In experiments on MgF2 (P42/mnm), the band gap is 12.4 eV (reflectance).
Task: estimate the DFT-HSE06 result for α-PbO2-type magnesium fluoride.
Answer: theoretical band gap E_g 9.66 eV

Task: estimate the DD-RSH-CAM result for magnesium chromate (Cmcm, No. 63).
Answer: theoretical band gap E_g 5.64 eV

Q: What does DFT-HSE06 give for Sb8Se3 (R-3m, No. 166)?
A: The theoretical band gap E_g is 0.00 eV.

Q: What does DFT-HSE06 give for baryte (barium sulfate)?
A: The theoretical band gap E_g is 8.12 eV.

Task: estimate the DD-r2SCANH with spin-orbit coupling result for Cs4Ca3F10 (I4/mmm, No. 139).
Answer: theoretical band gap E_g 11.43 eV

As measured, Cu2HgGeS4 (high-temperature orthorhombic, Pmn21) has a band gap of 1.6 eV.
Task: estimate the r2SCAN+rVV10 result for stannite Cu2HgGeS4 (I-42m).
Answer: theoretical band gap E_g 0.31 eV

Q: What does DFT-HSE06 give for NiVF6 (R-3, No. 148)?
A: The theoretical band gap E_g is 3.32 eV.

Q: What does G0W0 with spin-orbit coupling give for Cd5In2Se8 (I-4m2)?
A: The theoretical band gap E_g is 1.81 eV.

In the lab, ZnSiP2 (I-42d) shows a band gap of 2.1 eV (chalcopyrite).
Q: What does evGW0 give for chalcopyrite zinc silicon phosphide (I-42d, No. 122)?
A: The theoretical band gap E_g is 2.23 eV.

Q: What does DFT-HSE06 give for Pd4SiAs (Pnma, No. 62)?
A: The theoretical band gap E_g is 0.00 eV.

Q: What does DFT-HSE06 give for Sc3SbO6 (R-3, No. 148)?
A: The theoretical band gap E_g is 2.87 eV.

Task: estimate the DFT-r2SCAN result for NbMo5 (Cmmm).
Answer: theoretical band gap E_g 0.00 eV

Task: estimate the DFT-r2SCAN result for MnAgSn (F-43m).
Answer: theoretical band gap E_g 0.00 eV

Q: What does DFT-r2SCAN give for Mg3AuCd2 (Cmmm, No. 65)?
A: The theoretical band gap E_g is 0.00 eV.

Q: What does DD-RSH-CAM with spin-orbit coupling give for Na3La9O3(BO3)8 (P-62m)?
A: The theoretical band gap E_g is 7.35 eV.

Q: What does r2SCANh give for YMoO3 (Pnma)?
A: The theoretical band gap E_g is 2.53 eV.

Task: estimate the DFT-r2SCAN result for LuPtGa5 (P4/mmm, No. 123).
Answer: theoretical band gap E_g 0.00 eV

Task: estimate the HSE06+D3 result for HoSeBr (Pmmn) (remark: 4f levels left out).
Answer: theoretical band gap E_g 3.08 eV

When Bi (R-3m) is measured, the smallest direct gap is 0.01 eV (0 K, L-point gap of a semimetal, indirect band overlap).
Q: What does r2SCAN+D4 give for rhombohedral bismuth?
A: The theoretical band gap E_g is 0.00 eV.

Task: estimate the DFT-HSE06 result for scheelite-type strontium molybdate.
Answer: theoretical band gap E_g 5.24 eV

Task: estimate the DFT-HSE06 result for indium vanadate (I41/amd, No. 141).
Answer: theoretical band gap E_g 4.16 eV

Task: estimate the DFT-HSE06 result for BaSrGdBiO6 (P21, No. 4).
Answer: theoretical band gap E_g 3.62 eV

Q: What does DFT-HSE06 give for In2TeSe2 (Cc, No. 9)?
A: The theoretical band gap E_g is 0.92 eV.

Task: estimate the r2SCAN+rVV10 result for CdInAsS (R3m, No. 160).
Answer: theoretical band gap E_g 0.53 eV

Q: What does DFT-HSE06 give for La24HfTi11O60 (Pm, No. 6)?
A: The theoretical band gap E_g is 5.14 eV.

When NdScO3 (Pnma) is measured, the band gap is 5.52 eV (film, ellipsometry).
Task: estimate the DFT-HSE06 result for orthorhombic perovskite neodymium scandate (remark: 4f levels left out).
Answer: theoretical band gap E_g 6.15 eV

Task: estimate the DFT-HSE06 result for CuGeAsS (R3m, No. 160).
Answer: theoretical band gap E_g 0.39 eV

Q: What does DD-r2SCANH with spin-orbit coupling give for Ag2GaBS4 (I-4, No. 82)?
A: The theoretical band gap E_g is 3.11 eV.

Task: estimate the r2SCAN+rVV10 result for Ag16Hg8CrSn7Se32 (Cm, No. 8).
Answer: theoretical band gap E_g 0.09 eV

Task: estimate the DFT-r2SCAN result for C15 CaPt2 (Fd-3m).
Answer: theoretical band gap E_g 0.00 eV

Task: estimate the DFT-HSE06 result for CaHo2O4 (Fd-3m, No. 227) (remark: 4f levels left out).
Answer: theoretical band gap E_g 5.64 eV

Q: What does HSEsol give for CdAlSbTe (R3m, No. 160)?
A: The theoretical band gap E_g is 1.81 eV.